Computed values

In2Ga2PSbAs2 in Pm by PBEsol → Debye characteristic temperature from elastic data 269.4 K
KInSi$_{2}$O$_{6}$ in C2/c, No. 15 by PBEsol → effective mass of electrons 0.43 m_0
CrWF$_{6}$ in R$\bar{3}$, No. 148 by PBEsol → volume 13.2 Å^3/atom
OsPdAs in F$\bar{4}$3m, No. 216 by HSE06 → average DOS within approximately ±0.2 eV of the Fermi level 0.323 states/eV per atom, average electron speed at the Fermi level 9.358 10⁵ m/s, Voigt–Reuss–Hill shear modulus 91.64 GPa, Young's modulus (Voigt–Reuss–Hill average) 242.1 GPa, elastic tensor component C$_{11}$ 393.4 GPa, elastic tensor component C$_{12}$ 141.2 GPa
Sc3GeSe2 in Immm by rSCAN → volume 20.6 Å^3/atom
delafossite LaCuO$_{2}$ in R$\bar{3}$m, No. 166, +2% uniaxial deformation along [11$\bar{2}$0] by MS1 → volume 18.3 Å^3/atom [measured: unstrained LaCuO2 (R-3m): volume 18.10 Å³/atom (diffraction)]
In$_{8}$SnPb in C2/m, No. 12 by HSE12 → average DOS within approximately ±0.4 eV of the Fermi level 0.399 states/eV per atom, energy relative to the composition-weighted average of In$_{4}$Sn and In$_{4}$Pb in their C2/m forms 0.803 meV/atom
Co2HfSi2 in I4/mmm, -3% biaxial strain in the (100) plane by PET-MAD-S 1.6 (machine-learned potential) → energy relative to the unstrained structure 26.50 meV/atom, average in-plane stress (σ$_{xx}$ + σ$_{yy}$)/2 (tensile > 0) -11.41 GPa
TiPt$_{8}$ in I4/mmm, No. 139 by HSE06 → volume 15.0 Å^3/atom [measured: volume 14.96 Å³/atom (diffraction)]
GeSi$_{5}$C$_{6}$ in P31m, No. 157 by GFN1-xTB (tight binding) → theoretical energy band gap 2.83 eV
Cs2ThBrCl4I in I4mm by optB88-vdW (remark: doubtful: it includes the strain energy of another functional's geometry) → energy relative to the composition-weighted average of Cs$_{2}$ThBr$_{5}$I and Cs$_{2}$ThCl$_{5}$I in their I4mm forms -1.728 meV/atom
Cu$_{2}$CdI$_{4}$ in P$\bar{4}$2m, No. 111 by PET-OMat-S (machine-learned potential) → frequency of the lowest Γ-point optical mode (negative values denote imaginary frequencies) 41.48 cm⁻¹